Simulation summary

With r²SCAN, at 300 K with vibrations, we obtain for La2Rh3Si5 [Ibam] a r2SCAN volume at 300 K including vibrational effects of 17.67 Å³ per atom.
Calculations on SrS$_{2}$ [I4/mcm] with r²SCAN, at 300 K with vibrations yield a r2SCAN volume at 300 K including vibrational effects of 24.39 Å³ per atom.
Calculations on Ba2Bi3 [Immm] with r²SCAN+rVV10, at 300 K with vibrations yield a r2SCAN volume at 300 K including vibrational effects of 39.24 Å³ per atom. In experiments on it, the volume is 38.43 Å³/atom (293 K, diffraction).
Calculations on Y2Ir3Al9 [Cmcm] with r²SCAN, at 300 K with vibrations yield a r2SCAN volume at 300 K including vibrational effects of 16.71 Å³ per atom.
With r²SCAN, at 300 K with vibrations, we obtain for B1 ZnO a r2SCAN volume at 300 K including vibrational effects of 9.87 Å³ per atom. Experiment gives ZnO (P63mc) a volume of 11.90 Å³/atom (293 K, diffraction).
With r²SCAN, at 300 K with vibrations, we obtain for Na$_{2}$Sr$_{2}$PbO$_{5}$ [C2] a r2SCAN volume at 300 K including vibrational effects of 15.26 Å³ per atom.
With r²SCAN, at 300 K with vibrations, we obtain for K3LuSi2O6(OH)2 [P-1] a r2SCAN volume at 300 K including vibrational effects of 13.42 Å³ per atom.
Calculations on ordered Hf$_{0.5}$Ti$_{0.5}$Re [Fm$\bar{3}$m] with r²SCAN, at 300 K with vibrations yield a r2SCAN volume at 300 K including vibrational effects of 16.26 Å³ per atom.
With r²SCAN, at 300 K with vibrations, we obtain for B32 NaIn a r2SCAN volume at 300 K including vibrational effects of 25.33 Å³ per atom. When it is measured, the volume is 24.63 Å³/atom (diffraction).
With r²SCAN, at 300 K with vibrations, we obtain for BaSiF6 [R-3m] a r2SCAN volume at 300 K including vibrational effects of 13.33 Å³ per atom. Experimentally, it has a volume of 13.08 Å³/atom (diffraction).
With r²SCAN+rVV10, at 300 K with vibrations, we obtain for Na$_{2}$CdSiSe$_{4}$ [I$\bar{4}$2m] a r2SCAN volume at 300 K including vibrational effects of 23.97 Å³ per atom.
Calculations on KMgBO$_{3}$ [P2$_{1}$3] with r²SCAN, at 300 K with vibrations yield a r2SCAN volume at 300 K including vibrational effects of 13.46 Å³ per atom. Experiment gives it a volume of 13.30 Å³/atom (295 K, diffraction).